DFT results

Q: What does SevenNet-0+D3(BJ) (machine-learned potential) give for Bi2Sb2S3Te3 (Cm)?
A: The cell volume per atom is 28.1 Å^3/atom.

Q: What does r2SCAN meta-GGA give for BO4Sb (I4_1/amd)?
A: The cell volume per atom is 9.0 Å^3/atom.

Q: What does DFT-LDA give for NTiZr (Pmn2_1)?
A: The cell volume per atom is 13.6 Å^3/atom.

Task: estimate the PET-MAD-S 1.6 (machine-learned potential) result for MoNbW (P-3m1).
Answer: cell volume per atom 16.5 Å^3/atom

Q: What does DFT-LDA give for rhombohedral graphite (C) (R-3m)?
A: The cell volume per atom is 8.6 Å^3/atom.
As measured, it has a volume of 8.74 Å³/atom (diffraction).

Q: What does DFT (PBEsol) give for GeHfO6Zn2 (R3)?
A: The cell volume per atom is 10.5 Å^3/atom.

Task: estimate the DFT-LDA result for Co3GeNiSi3 (Pm).
Answer: cell volume per atom 11.5 Å^3/atom

Q: What does EAM (force field) give for Au (Im-3m)?
A: The cell volume per atom is 17.3 Å^3/atom.
In experiments on Au (Fm-3m), the volume is 16.88 Å³/atom (293 K, diffraction).